Formula  Symmetry  System  Method  Average volume per atom [Å3/atom]  experiment
CaPbSeO6  P312  -  r2SCAN  13.3  -
LuPdAl  Pnma  -  PBEsol  18.5  -
BaAg2Pd  Cmcm  -1.6% biaxial strain in the (100) plane  PET-MAD-S 1.6 (machine-learned potential)  24.3  -
Ba<sub>2</sub>YZrO<sub>6</sub>  C2/m  biaxial ε<sub>∥</sub> = +2.25%, (010) plane  MACE-MPA-0 (machine-learned potential)  16.8  -
C<sub>18</sub>Br<sub>6</sub>  Fdd2  under 3 GPa  r2SCAN+D3(BJ)  16.5  C18Br6 (Fdd2) at ambient pressure: volume = 19.28 Å³/atom (150 K, diffraction)
Bi3InS6  R3m  at 1 GPa  MACE-MPA-0+D3(BJ) (machine-learned potential)  24.3  -
Hf<sub>9</sub>Ni<sub>11</sub>  I4/m  under 4 GPa  r2SCAN  15.0  -
Mg<sub>2</sub>CdY<sub>3</sub>Cu<sub>3</sub>  Amm2  biaxial ε<sub>∥</sub> = -2.25%, (001) plane  PBEsol  20.0  -
Sn<sub>2</sub>Ge<sub>2</sub>Si<sub>3</sub>  R3m  biaxial ε<sub>∥</sub> = +0.8%, (0001) plane  BEEF-vdW  26.2  -
TaNbRuCo<sub>3</sub>  R3m  biaxial ε<sub>∥</sub> = +1.6%, (11-20) plane  MACE-MPA-0 (machine-learned potential)  13.7  -
Sr<sub>2</sub>Zn<sub>2</sub>As<sub>3</sub>  C2/m  -  PBEsol  23.3  volume = 23.86 Å³/atom (173 K, diffraction)
CdGaSbSe  R3m  -  PBEsol  28.4  -